DFT results

compound; space group; method; V/N [A^3/atom]; expt.
hexagonal AgSrAs; P63/mmc, hexagonal; r²SCAN+rVV10; 24.4; volume 24.55 Å³/atom (diffraction)
monoclinic Fe22Zn7O40; Cm, monoclinic; r²SCAN+U; 10.9; -
orthorhombic TaRu2CrBa2NaKO12; Cmme, orthorhombic; r2SCAN meta-GGA; 12.3; -
ZnFe5O8; F-43m; r²SCAN+U; 10.9; -
monoclinic Ni2ZnGeO5; C2, monoclinic; r²SCAN+U; 9.9; -
cubic ZrSc3N; Pm-3m, cubic; r2SCAN meta-GGA; 19.1; -
In2C; P-3; r2SCAN meta-GGA; 21.3; -
monoclinic CdPrCaSbO6; Pc, monoclinic; r2SCAN meta-GGA; 13.4; -